Calculations on Al on the vanadium site (Al(V)) in zircon-type LuVO4 (1 of 6 replaced) with r²SCAN+rVV10 yield a total spin magnetic moment of the cell of 2 Bohr magnetons and a maximum atom-resolved spin moment of 0.359 Bohr magnetons. With HSE06, we obtain for a (010)-oriented surface of FeAl in Imma (8.0 Å thick film) a work function Φ of 4.52 eV. Calculations on NiWO4 in P2/c with HISS (remark: not the ground state) yield a theoretical largest energy gap near the Fermi level of 4.495 eV, a theoretical energy gap between occupied and unoccupied states of 4.495 eV and a maximum atom-resolved spin moment of 1.783 Bohr magnetons. In experiments on it, the band gap is 2.97 eV (wolframite) and the ordered moment is 2.25 μB (for Ni, by neutron diffraction, on a single crystal). Calculations on a neutral Te interstitial in In3GaTe4 in Pmmm (32-atom cell) with PBEsol yield a greatest distance moved by any host atom of 0.745 angstrom. Calculations on a (100)-oriented surface of SrMgZnGa2 in I-4m2 (8.7 Å thick film) with optB88-vdW (remark: doubtful: it includes the strain energy of another functional's geometry) yield a surface energy of 1.08 J/m². Calculations on a (110) thin film of PbO2 (roughly 9 angstroms thick) with optB88-vdW yield a conduction band minimum below the vacuum level of 6.70 eV. Calculations on the (101) surface of Zr5Ru4Cu in P4/mmm (12.6 Å film) with BEEF-vdW yield a DOS within ~0.2 eV of E_F of 0.668 states/eV per atom. With r2SCAN, we obtain for BaPd2SnSb in P21/m a cell volume per atom of 24.4 Å³ per atom. With r²SCAN+rVV10, we obtain for a (110)-oriented surface of Sc2FePt in P4/mmm (11.2 Å thick film) a DOS within ~0.2 eV of E_F of 0.649 states/eV per atom, a spin polarisation in the vicinity of the Fermi level of -10.15 % and a maximum atom-resolved spin moment of 2.847 Bohr magnetons. With rVV10, we obtain for a neutral Te vacancy defect (VTe) (site 1 of 5) in Bi3SbSTe5 in Cm (supercell of 30 atoms) a mean radial displacement of the defect's first coordination shell (positive outward) of -0.222 angstrom and a greatest distance moved by any host atom of 0.236 angstrom. Calculations on ZrVSe4 in P2_1 with optB88-vdW (remark: doubtful: it includes the strain energy of another functional's geometry) yield an E_form of -0.86 eV atom⁻¹. With PBEsol, we obtain for Zn on the Li site (ZnLi) in LiBa2CuP2 in P-6m2 (1 of 4 replaced) (remark: doubtful) a total spin magnetic moment of the cell of 0.247 Bohr magnetons and a maximum atom-resolved spin moment of 0.013 Bohr magnetons. Calculations on RbNbAsO5Cl in P4/nmm with PBEsol yield a cell volume per atom of 19.2 Å³ per atom. With BLYP, we obtain for RuIr2Co in I4/mmm a theoretical energy band gap of 0.00 eV. Calculations on a (101)-oriented surface of MgSc3Fe2 in P4/mmm (11.9 Å thick film) with HSE12s yield a theoretical energy band gap of 0.00 eV. Calculations on HfZrAg in P4/mmm with PBEsol yield a DOS within ~0.2 eV of E_F of 0.517 states/eV per atom, a G_VRH of 49.49 GPa, an E_VRH of 130.4 GPa, a c11 of 184.3 GPa, a c12 of 64.11 GPa and a c13 of 105.0 GPa. Calculations on Pd on the Ta site (PdTa) in D022 TaAl3 (1 of 9 replaced) with HSE06 yield a DOS within ~0.4 eV of E_F of 0.146 states/eV per atom. With PBEsol, we obtain for the (110) surface of Ta2MnRu in P4/mmm (4.3 Å film) a total magnetic moment per atom of 0.00 μ_B/atom. Calculations on YScSb2 in Pmmn with LDA yield a DOS within ~0.2 eV of E_F of 0.152 states/eV per atom. With MACE-MPA-0 (machine-learned potential), we obtain for CaPdO3 in Cmcm a G_VRH of 64.90 GPa, an E_VRH of 167.6 GPa, a VRH Poisson's ratio of 0.292, a longitudinal wave velocity of the polycrystalline aggregate of 6.296 km/s, a transverse sound velocity v_t of the polycrystalline aggregate of 3.415 km/s and a Θ_D (elastic) of 501.0 K. Calculations on Lu2Ti2O7 in C2/m with HSE06 yield a theoretical largest energy gap near the Fermi level of 5.610 eV and a theoretical energy gap between occupied and unoccupied states of 5.610 eV. Calculations on neutral interstitial B (B(i)) in BaNi2Ga2 in Cmcm (supercell of 30 atoms) with r2SCAN yield a DOS within ~0.4 eV of E_F of 0.567 states/eV per atom. Calculations on Ir on the Co site (IrCo) (12-fold site) in Co2Al5 in P6_3/mmc (1 of 8 replaced) with AM05 yield a DOS within ~0.4 eV of E_F of 0.274 states/eV per atom. Calculations on a (100)-oriented surface of Hf4RhPd in Cmmm (4.6 Å thick film) with PBEsol yield a work function Φ of 4.01 eV. With EV93, we obtain for Au substituting for Mg (5-fold site) in Mg3BN3 in P4/mmm (1 in 24) (remark: doubtful) a total spin magnetic moment of the cell of 0.304 Bohr magnetons and a maximum atom-resolved spin moment of 0.075 Bohr magnetons. Calculations on the (100) surface of TaVO5 in P4/n (10.2 Å film) with SevenNet-0 (machine-learned potential) (remark: doubtful: the cell's symmetry or starting geometry may have kept it from a lower structure) yield a surface energy of 0.69 J/m². Calculations on neutral antisite Pd on the Ca sublattice (PdCa) in Ca2Pd2Si in Fdd2 (supercell of 30 atoms) with r²SCAN+SOC yield a DOS within ~0.4 eV of E_F of 0.323 states/eV per atom. With r2SCAN, we obtain for S on the N site (SN) (next to 2 Ge) in Y2ZnGeN4 in Pm (1 of 16 replaced) (remark: doubtful) a substitution energy of -1.85 eV. Calculations on PtNi3Ge4 in Pm with MACE-MPA-0 (machine-learned potential) yield an E_form of -0.34 eV atom⁻¹. With PBEsol, we obtain for a neutral Mo vacancy defect (VMo) in NbW5Mo2 in C2/m (24 atoms per supercell, pure elements as reference) a formation energy E_f of 3.75 eV. Calculations on Zn on the Ga site (ZnGa) (site 1 of 2) in Ga2Al3P3Sb2 in Cm (1 of 6 replaced) with r2SCAN yield a substitution energy of 0.46 eV. Calculations on Sc6PtSe2 in P-62m with MS-B86bl yield a DOS within ~0.2 eV of E_F of 1.093 states/eV per atom.